DFT results

compound	symmetry	case	theory	calculated smallest direct gap [eV]	observed
24R-silicon carbide	-	uniaxial strain ∥ [112̄0]: -0.75%	GFN1-xTB (tight binding)	2.816	unstrained SiC (cubic, F-43m): smallest direct gap 6.0 eV (300 K)
Ru2GeSi	P21	-0.75% uniaxial strain along [010]	GLLB-SC	0.336	unstrained RuSi0.5Ge0.5 (alloy, P213): band gap 0.2 eV (electrical transport)